DFT results

| Crystal | Symmetry | Theory | Volume per atom [Å3/atom] | experimental value |
|---|---|---|---|---|
| BaAu2F12 | P-4m2 | vdW-DF-cx | 16.3 | - |
| SnPtO4 | Cmmm | WC | 11.5 | - |
| CsPbBiCl6 | P312 | DFT-HSE06 | 40.1 | - |
| MgTa2Se3S | Pmn21 | DFT-r2SCAN | 19.9 | - |
| ordered Y2Co2In0.5Ga0.5 | C2 | DFT-PBEsol | 18.4 | - |
| Pb6Se3STe2 | C2 | DFT-r2SCAN | 30.8 | - |
| Rh2NiPtGe2 | P-4m2 | PET-OMat-S (machine-learned potential) | 15.6 | - |
| L10 CoPt | P4/mmm | OFR2 | 13.0 | volume 13.34 Å³/atom (diffraction) |